Calculated properties

[CHGNet 0.3.0 (machine-learned potential)] Heusler MnPd2Ge [Fm-3m]: volume = 15.2 Å^3/atom
[PET-MAD-S 1.6 (machine-learned potential)] MgZn2S2Se [Imm2, orthorhombic]: volume = 21.6 Å^3/atom
[PET-MAD-S 1.6 (machine-learned potential)] Ge3Si [C2/m, monoclinic]: volume = 22.2 Å^3/atom
[LDA] stishovite (SiO2) [P42/mnm]: volume = 7.8 Å^3/atom; vs measured: volume 7.77 Å³/atom (diffraction)
[MACE-MPA-0 (machine-learned potential)] MoTaN2 [P-6m2, hexagonal]: volume = 10.6 Å^3/atom
[GGA-PBEsol] L12 PtAu3, +0.5% strain applied along the [111] axis: volume = 16.7 Å^3/atom
[CHGNet 0.3.0 (machine-learned potential)] HfTiSi2 [Pmc21, orthorhombic]: volume = 16.2 Å^3/atom
[r²SCAN] NaZn2BO3F2 [R-3c, rhombohedral], under 5 GPa pressure: volume = 11.3 Å^3/atom
[r²SCAN] Ag3CuNi2Sn2 [Pm, monoclinic], +1% strain applied along the [001] axis: volume = 16.0 Å^3/atom
[GGA-PBEsol] bismuth ferrite (BiFeO3) [R3c, rhombohedral], ferromagnetic configuration: volume = 11.5 Å^3/atom; vs measured: BiFeO3 (R3c): volume 12.47 Å³/atom (295 K, diffraction)
[PET-MAD-S 1.6 (machine-learned potential)] orthorhombic ZnSiN2 [Pna21], -1% biaxial strain in the (010) plane: volume = 10.1 Å^3/atom
[PBE+U] hafnium titanate (HfTiO4) [I-4m2, tetragonal], under 20 GPa pressure: volume = 11.9 Å^3/atom
[GGA-PBEsol] AuAgIn [R3m, rhombohedral]: volume = 18.7 Å^3/atom
[PBE+D3(BJ)] TlGaSeTe [P-6m2, hexagonal], -0.75% strain applied along the [1-100] axis: volume = 29.8 Å^3/atom
[GGA-PBE] rock-salt lanthanum monotelluride [Fm-3m, cubic]: volume = 34.1 Å^3/atom; vs measured: volume 33.32 Å³/atom (diffraction)
[GGA-PBEsol] Pb6PAs3 [R-3m, rhombohedral], +1.5% isotropic strain within the (0001) plane: volume = 32.5 Å^3/atom